Simulation summary

Formula & Space group & Case & experimental value & Functional & Remark & Result \\
\hline
I$_5$In$_4$Li & R-3m, rhombohedral & - & - & HSE06 & - & calculated lowest direct band-gap energy E$_{dir}$ 1.998 eV; hole effective mass (harmonic mean over directions) 0.309 m0 \\
potassium aluminate & Pna2$_1$, orthorhombic & - & KAlO2 (Pbca): volume 14.35 Å³/atom (300 K, diffraction) & HSE06 & - & volume per atom 15 Å3/atom \\
BaGaPtSr & R3m, rhombohedral & - & - & MACE-MPA-0 (machine-learned potential) & - & ΔH$_f$ -0.7 eV atom⁻¹ \\
ordered Cs$_{0.5}$K$_{0.5}$InCl$_3$ & R3, rhombohedral & - & - & MS0 & - & volume per atom 33 Å3/atom \\
hexagonal Mn3Ge & P63/mmc & - & ordered moment 2 μB (hexagonal, for Mn, neutron diffraction) & LDA (VWN) & - & D(E) averaged from about 0.2 eV below to about 0.2 eV above E$_F$ 1.633 states/eV per atom; spin polarization near E$_F$ -19.23 %; largest single-site spin moment (m$_{max}$) 2.257 μB \\
Zn2SeTe & P3m1 & - & ZnSe0.5Te0.5 (alloy, F-43m): band gap 2.3 eV & HSE06 & - & calculated band gap 1.4 eV \\
BaScSe2F & P4/mmm & - & - & mTASK & - & calculated band gap 2.2 eV \\
InO$_6$Y$_3$ & R3, rhombohedral & - & - & LDA & doubtful: it includes the strain energy of another functional's geometry & ΔH$_f$ -3.4 eV atom⁻¹ \\
GaN$_2$SnTi$_4$ & P-6m2, hexagonal & constrained to the Zr$_4$GaSnN$_2$ lattice & - & r2SCAN & - & D(E) averaged from about 0.2 eV below to about 0.2 eV above E$_F$ 0.692 states/eV per atom \\
Mo$_3$Nb$_2$ & C2/m, monoclinic & - & - & PBEsol & - & D(E) averaged from about 0.2 eV below to about 0.2 eV above E$_F$ 0.559 states/eV per atom; Hill-averaged shear modulus G$_H$ 95.77 GPa; Young's modulus (Voigt–Reuss–Hill average) 253.7 GPa; Voigt-Reuss-Hill Poisson ratio ν$_{VRH}$ 0.324; longitudinal acoustic velocity (polycrystalline average) 6.139 km/s; aggregate shear-wave velocity V$_S$ 3.130 km/s \\
Al$_2$Co$_2$GaSi & Imma, orthorhombic & - & - & r2SCAN & without LO-TO splitting & highest Γ-point phonon frequency 398 cm^-1 \\
ordered KLiS$_{0.5}$Se$_{0.5}$ & P4mm, tetragonal & - & - & PBEsol & - & ΔH$_f$ -1.2 eV atom⁻¹ \\
SnSi7C8 & P-4m2 & - & - & TASK & doubtful & hole effective mass (harmonic mean over directions) 0.822 m0 \\
F$_6$SrV & R-3m, rhombohedral & - & - & revTPSS & - & calculated band gap 0.4 eV \\
ordered Mg$_{0.25}$Zn$_{0.75}$S & P-43m, cubic & - & Mg0.25Zn0.75S (alloy, P63mc): band gap 3.95 eV (film, 300 K, optical transmission) & HSE06 & - & calculated lowest direct band-gap energy E$_{dir}$ 3.583 eV \\
S$_2$Sc$_2$Se$_2$Sn & Cm, monoclinic & - & - & AM05 & - & volume per atom 24 Å3/atom \\